Computed values

When carbon diselenide in Cmce (P = 4 GPa) is calculated with rVV10, the compression modulus is 30 GPa.

We ran MACE-MPA-0+D3(BJ) (machine-learned potential) on Ba2Ca2AsBiS in I4mm and found that its compression modulus is 36 GPa.

When In2AlNAs2 in Imm2 is calculated with DFT (PBEsol), the compression modulus is 80 GPa.

When zinc monoselenide in P-3m1 is calculated with rev-vdW-DF2, the compression modulus is 29 GPa. Measurements on ZnSe (F-43m) find a bulk modulus of 62.4 GPa.

When MgZrBi in P4/nmm is calculated with SG4, the compression modulus is 68 GPa.

We ran PET-MAD-S 1.6 (machine-learned potential) on SrScF5 in Immm and found that its compression modulus is 70 GPa.

When BaZnCdGa2 in Imm2 is calculated with r2SCAN meta-GGA, the compression modulus is 49 GPa.

We ran r2SCAN meta-GGA on ordered In0.2Al0.8P0.8Sb0.2 in Imm2 (lattice parameters set to InAl4P4As values) and found that its compression modulus is 96 GPa.

We ran DFT (PBEsol) on MgGa2Se2S2 in C2 and found that its compression modulus is 42 GPa.

When MnIr4CuCd2 in P4/mmm is calculated with PET-OMat-S (machine-learned potential), the compression modulus is 171 GPa.

When CaLuCuS3 in Cmcm is calculated with MACE-MPA-0 (machine-learned potential), the compression modulus is 59 GPa.

When TaNb4Mo5 in P4/mmm is calculated with PET-OMat-S (machine-learned potential), the compression modulus is 213 GPa.

When Ni2Cu4SnBi7 in Pm is calculated with MACE-MPA-0 (machine-learned potential), the compression modulus is 65 GPa.

We ran rev-vdW-DF2 on Ga3Se2S in P3m1 (P = 3 GPa) and found that its compression modulus is 52 GPa.

When Al8Ge in I4/mmm is calculated with DFT-LDA, the compression modulus is 79 GPa.

We ran DFT (PBEsol) on BaTaO3 in Pm-3m and found that its compression modulus is 196 GPa.